First-principles data

h-scandium mononitride (No. 194) | GW (G₀W₀@PBE) | calculated smallest direct gap: 2.138 eV [experimental value: ScN (rock-salt, Fm-3m): smallest direct gap = 2.1 eV]
Ta2O5 (C2/m), -1.5% biaxial strain in the (001) plane, other dimensions held | LDA (remark: doubtful) | hole mass (harmonic mean over directions): 1.043 m_e
trigonal ordered Ge0.25Si0.75 (No. 156), +3% equibiaxial strain in (0001) | Tersoff (force field) | lowest optical phonon at the zone centre (negative if imaginary): 136.8 cm⁻¹
cubic Ag3NbS4 (No. 215) | PET-MAD-S 1.6 (machine-learned potential) (remark: without LO-TO splitting) | top optical phonon: 387 cm⁻¹
rutile-type zirconium dioxide, +2.4% equibiaxial strain in (001) | PBEsol | lowest optical phonon at the zone centre (negative if imaginary): 121.4 cm⁻¹
orthorhombic ZrTa (No. 65) | PET-OMAD-S (machine-learned potential) | bulk modulus: 125 GPa
ordered Sn0.5Ge0.5O2, 2D form, -1.6% uniaxial strain along the shortest lattice vector | HSE06 | calculated smallest direct gap: 4.976 eV
tetragonal ScTaO4 (scandium tantalate) (No. 119), -3% uniaxial deformation along [100] | r2SCAN | hole mass (harmonic mean over directions): 1.944 m_e | energy relative to the unstrained cell: 12.47 meV/atom | uniaxial stress, positive in tension: -9.806 GPa
monoclinic ordered Sn0.5Si0.5O2 (No. 5), +3% biaxial strain parallel to (010), zero out-of-plane strain | MACE-MPA-0 (machine-learned potential) | energy relative to the unstrained cell: 4.894 meV/atom | mean in-plane stress, positive in tension: 1.263 GPa
tetragonal Cr2PCl (No. 99) | rev-vdW-DF2 | energy of formation: -0.09 eV per atom
monoclinic ordered InBr0.5I0.5 (No. 8) | PET-OMAD-S (machine-learned potential) (remark: without LO-TO splitting) | top optical phonon: 112 cm⁻¹
monoclinic B3N2P (No. 8) | GFN1-xTB (tight binding) | shear modulus (Hill average): 220.6 GPa | Young's modulus (Hill average): 520.6 GPa | Poisson's ratio (Hill average): 0.180 | Vickers hardness (empirical estimate): 33.30 GPa | longitudinal speed of sound in a polycrystal: 13.22 km/s
orthorhombic PbPdO2 (lead palladium oxide) (No. 74), +0.75% uniaxial deformation along [001] | PBEsol | calculated band gap: 0.00 eV
tetragonal TiNiCoAl (No. 99), fixed TiRhCoAl cell | PBE | mean distance to the nearest neighbour: 2.572 Å | mean distance from the Ni site to its 14 nearest neighbours: 2.768 Å
tetragonal PbCaTi2O6 (No. 123) | PBEsol | energy of formation: -2.80 eV per atom
tetragonal Sr2InNbO6 (No. 123) | r2SCAN | volume: 13.8 Å³ per atom [experimental value: Sr2InNbO6 (P21/c): volume = 13.35 Å³/atom (diffraction)]
wurtzite GaP (P63mc), -0.5% biaxial strain in the (0001) plane | TASK (remark: doubtful) | mean electron mass: 0.20 electron masses [experimental value: GaP (F-43m): electron mass = 0.25 m_e (n-type, cyclotron mass, B along [100], pulsed-field cyclotron resonance)]
monoclinic AlB2N2P (No. 8), -1.5% uniaxial deformation along [001] | PBE+D3(BJ) | energy relative to the unstrained cell: 0.363 meV/atom | uniaxial stress, positive in tension: -0.462 GPa
hexagonal Y2InGaO6 (No. 187), +3% equibiaxial strain in (0001) | PET-OMAD-S (machine-learned potential) | volume: 13.5 Å³ per atom
hexagonal PdBi (No. 194) | PBEsol | lowest optical phonon at the zone centre (negative if imaginary): 91.84 cm⁻¹
monoclinic In2Ga5As2Sb5 (No. 8) | PET-OMAD-S (machine-learned potential) | volume: 28.3 Å³ per atom
ZnTe (zinc telluride), -1.5% uniaxial deformation along [110] | PBE+D3(BJ) | energy relative to the unstrained cell: 1.503 meV/atom | uniaxial stress, positive in tension: -0.995 GPa
orthorhombic TaW3S8 (No. 25), at 4 gigapascals | r2SCAN+D3(BJ) | volume: 17.2 Å³ per atom
rhombohedral Mg2SnSiO6 (No. 146) | PBE (remark: without LO-TO splitting) | top optical phonon: 675 cm⁻¹
trigonal InGaAlP3 (No. 156) | PBEsol | mean electron mass: 0.12 electron masses
CuAu-ordered GaP0.5As0.5 | PBE (remark: without LO-TO splitting) | top optical phonon: 331 cm⁻¹
Al2TeSe (R3m) | PBE+D3 | hole mass (harmonic mean over directions): 0.363 m_e
ScGaO3 (Pm-3m) | PBE | density of states within about 0.2 eV of the Fermi level: 0.949 states/eV per atom
rock-salt SnP (Fm-3m) | PET-MAD-S 1.6 (machine-learned potential) | volume: 21.4 Å³ per atom
monoclinic PdNi3Ge4 (No. 6), under uniaxial strain of +3% in the [010] direction, other dimensions fixed | PBE | density of states within about 0.2 eV of the Fermi level: 0.353 states/eV per atom | energy relative to the unstrained cell: 6.655 meV/atom | uniaxial stress, positive in tension: 4.848 GPa
orthorhombic ZnGeCSe (No. 24), +1.5% equibiaxial strain in (100) | SevenNet-l3i5 (machine-learned potential) | energy relative to the unstrained cell: 2.579 meV/atom | mean in-plane stress, positive in tension: 1.563 GPa
GeBiSbTe4, sheet, +3% uniaxial strain along a shortest lattice vector | HSE06 | calculated band gap: 1.02 eV